Crystal	Space group	Case	Method	Remark	Result	measured
ZnIn2TeS3	No. 10	-	ensemble Monte Carlo (on r2SCAN's valleys corrected by HSE06)	-	(v_peak − vd(2E_peak))/v_peak for electrons 20 %; electron peak velocity v_peak 1.07 10⁷ cm/s; field E at which electron vd reaches 90% of v_max 38 kV/cm; electron mobility parallel to the electric field (Monte Carlo) 370 cm² V⁻¹ s⁻¹; electron peak-velocity field 56 kV/cm; ensemble-averaged electron energy at a field strength of 100 kV/cm 0.218 eV	-
V4Mo2C5	C2/m	-	GGA-PBEsol	-	rigidity modulus 172 GPa; modulus of elasticity in tension 419 GPa	-
Se8S	No. 13	temperature: 300	Boltzmann equation in r2SCAN+rVV10	-	orientation-averaged phonon thermal conductivity at room temperature from r²SCAN Boltzmann transport calculations 0.95 W/(m K); minimum over directions of the lattice thermal conductivity κl at room temperature from r2SCAN Boltzmann transport 0.39 W/(m K); r2SCAN Boltzmann-transport lattice thermal conductivity anisotropy (highest/lowest direction) at room temperature 4.98; r2SCAN BTE mode-averaged phonon linewidth normalized by frequency at room temperature 5.15 %; r2SCAN BTE coherent share of κ_lat at room temperature 19.04 %	-
Ca2Y3Zn2N5	No. 139	-	r²SCAN	-	volume per atom 15.1 Å³/atom	-
AgGe2Br5(312) slab	No. 12	-	r2SCAN+rVV10	perhaps lowered by a distortion	E_surf 0.23 J/m^2	-
Cu2Al2Te3Se	C2	-	r2SCAN+rVV10	-	volume per atom 25.6 Å³/atom	-
NaBa2La2AsS4	C2/m	carriers: holes	HSE06	-	smallest principal hole effective mass (HSE06) 0.48 m_e; maximum effective mass of holes over all directions with the HSE06 hybrid functional 8.42 m_e; assured hole DOS mass mdh calculated with the HSE06 hybrid functional 1.70 m_e; HSE06 hole complexity factor 1.9; assured valence-band Fermi surface complexity factor Nv*K* from HSE06 1.8; minimum vertical separation between the two highest valence bands near the VBM (HSE06) 0.59 eV	-
Ti3O5	C2/m	-	r2SCAN+U	-	crystallographic density Dx 4.13 g/cm³; energy relative to competing phases 32 meV/atom	density = 4.24 g/cm³ (monoclinic, theoretical density)
Y5Cd2Bi	No. 140	-	r²SCAN	-	volume per atom 28.6 Å³/atom	-
CuGeO3	No. 62	-	r2SCAN+U	-	maximum atomic magnetic moment μ_max 0.71 μB; saturation magnetic polarisation Js 0.00 T; E(lowest non-FM order) − E(FM) -36 meV per magnetic atom	-
SrPb4Te5	No. 71	-	r2SCAN+rVV10	-	bulk elastic modulus 43 GPa	-
PdCd	P63/mmc	-	r²SCAN	-	volume per atom 17.3 Å³/atom	PdCd (P4/mmm): volume = 16.64 Å³/atom (diffraction)
Tl2Au4S3	Pmmn	-	r²SCAN	-	formation energy from the elements -0.31 eV/atom	-
KLiLaTaO5	No. 129	-	HSE06	-	calculated electronic band gap 4.93 eV	-
AlZr6N8	No. 225	-	r²SCAN	-	volume per atom 12.2 Å³/atom	-
Ge2As2S7	No. 14	-	r²SCAN	-	volume per atom 28.8 Å³/atom	-
Ge3Ir2S3	No. 148	-	r2SCAN+rVV10	-	volume per atom 18.0 Å³/atom	-
Ni2MnS3	R3m	-	r²SCAN	-	total magnetic moment per atom 0.00 Bohr magnetons per atom	-
tetragonal Ruddlesden–Popper La4Ni3O10	-	-	r²SCAN	-	volume per atom 12.1 Å³/atom	La4Ni3O10 (Cmce): volume = 12.16 Å³/atom (diffraction)
Sc3Hf2TaB12(30-34) slab	No. 191	-	r²SCAN	-	E_vac − EF 3.86 eV	-
AgZn2BO4	I-42m	-	HSE06	-	total magnetic moment per atom 0.00 Bohr magnetons per atom	-
SrTa3O6	No. 71	-	r²SCAN	-	volume per atom 12.5 Å³/atom	-
Sr4As2O	No. 139	-	G0W0 with spin-orbit coupling	-	calculated electronic band gap 2.32 eV	-
InGaTeSe	No. 160	temperature: 300, bands: hse06, carriers: electrons, doping: 19	strained cells' stresses (r2SCAN+rVV10)	-	longitudinal modulus used as AMSET input 49 GPa	-
IrTe3(011) slab	No. 58	-	r2SCAN+rVV10	-	E_surf 0.77 J/m^2	-
In7AlAs8	No. 216	-	r²SCAN	-	r2SCAN electronic dielectric constant 11.97	-
Ru2Ir	No. 194	wavelength: 633, thickness: 10	GGA-PBEsol	-	minimum principal-axis plasma energy ħω_p,min 7.08 eV; second-largest principal plasma energy ħω_p as a fraction of the largest 1; reflectivity R(λ = 633 nm) 76 %; plasmonic quality factor −ε1/ε2 at 633 nm 0.61; CIELAB lightness 89; a* (+ red, − green) 0.00	-
ZnInGaSnO6	R3	temperature: 300, bands: hse06, carriers: electrons, doping: 19	r2SCAN's bands fitted to HSE06's (with spin-orbit coupling)	-	HSE06+SOC band gap of the bands used 3.29 eV	-
Na2MgNb4O8	No. 13	-	the Bethe-Salpeter equation (on r2SCAN's bands)	-	Eb^BSE (lowest singlet exciton) 0.201 eV	-
Al2O3	No. 12	-	r²SCAN	-	bulk elastic modulus 117 GPa	Al2O3 (phase not stated): bulk modulus = 250 GPa (298 K, adiabatic)
LiMgTiNbO6	No. 146	-	r2SCANh	-	volume per atom 10.5 Å³/atom	-
Cu3TaTe2Se2	Cmm2	temperature: 300	r²SCAN	-	κL along c at room temperature (r2SCAN-BTE) 4.01 W/(m K)	-